Computed values

Pd0.746Pt0.254 in Fm-3m, random alloy; DFT-r2SCAN; E_f: -0.02 eV per atom
LiCrP2S6 in C2/c; r2SCAN+rVV10; E_f: -0.73 eV per atom
Sr3V1.25Ti0.75O7 in I4/mmm, random alloy; r2SCAN+U; E_f: -3.15 eV per atom
Ge(SeO3)2 in P21/c; DFT-r2SCAN; E_f: -1.12 eV per atom
Cu2Cd0.75Zn0.25GeS4 in Pmn21, random substitutional alloy; DFT-r2SCAN; E_f: -0.53 eV per atom
Sr2V0.75Mn0.25O4 in I4/mmm, random substitutional alloy; r2SCAN+U; E_f: -2.95 eV per atom
Tl3Pm2ErTe6 in C2/m; r2SCAN+rVV10; E_f: -1.24 eV per atom
HfS0.741Se1.259 in P-3m1, random alloy; r2SCAN+rVV10; E_f: -1.64 eV per atom
CaLaRh in P3m1; r2SCAN+rVV10; E_f: -0.41 eV per atom
2H-MoSe2; r2SCAN+rVV10; E_f: -0.75 eV per atom; vs experimental value: formation enthalpy = -234.2 kJ/mol, or -0.8091 eV/atom (powder, 298.15 K, fluorine-combustion calorimetry)
Ca2RhB in R3m; r2SCAN+rVV10; E_f: -0.36 eV per atom
W0.75V0.25S2 in R3m, random alloy; r2SCAN+rVV10; E_f: -0.94 eV per atom